Computed values

Crystal	Space group	System	Functional	Remark	Calculated smallest direct gap [eV]	lab value
(110) KAuC₂ surface	P4/mmm, #123	14.9 Å film	TPSS	-	2.055	-
(100) AcZnPO surface	P4/nmm, #129	18.3 Å film	HISS	-	1.918	-
SrPtH₄	Immm, #71	-	HSE06 hybrid DFT	-	2.954	-
Hf₃S₄SeTe	Cm, #8	2D sheet, 2 layers	DFT-LDA	doubtful: the gap is so narrow that the bands may be crossed or inverted	0.232	-
YScAl2N4	R3m	(11-20) surface, 4.7 Å film	r2SCAN+SOC	-	1.610	-
(001) trirutile-type lithium hexafluorogermanate surface	-	8.8 Å film	N12	-	6.527	-
CaBiO3	P21/c	(010) surface, 12.0 Å film	r2SCAN meta-GGA	-	2.376	-
germanium dioxide (GeO₂)	Cc, #9	(010) surface plane, 4.5 Å film	DFT (PBEsol)	-	3.631	bulk GeO2 (rutile, P42/mnm): band gap 4.6 eV (single crystal, spectroscopic ellipsometry)
(010) ordered In₀.₅Ga₀.₅Sb surface	Pmc2₁, #26	7.7 Å film	HISS	-	1.356	bulk In0.5Ga0.5Sb (alloy, F-43m): band gap 0.43 eV
vanadium pentoxide (V₂O₅)	C2/m, #12	2D sheet, 1 layer	HSE06+D3	-	3.784	bulk V2O5 (Pmmn): smallest direct gap 2.3 eV (powder, diffuse reflectance)
SrBiO₂Cl	P2₁/m, #11	-	DFT-LDA	-	3.857	SrBiO2Cl (Cmcm): band gap 3.5 eV (powder)
HfPt2O6	P-31m	(10-11) surface, 12.5 Å film	HSE06 hybrid DFT	-	1.738	-
Ga2SeTe2	Cc	-	HSE06 hybrid DFT	-	2.035	Ga2SeTe2 (defect zincblende, vacancies without long-range order, F-43m): band gap 1.27 eV (optical transmission and reflectance)
KAl2NbO6	C2/c	(001) surface, 5.7 Å film	TASK	-	4.907	-
Sn₃S₄Se₂	R3, #146	2D sheet, 1 layer	evGW0@r2SCAN	-	3.481	-
AcLaS4	Cm	(010) surface, 10.3 Å film	HISS+SOC	-	3.486	-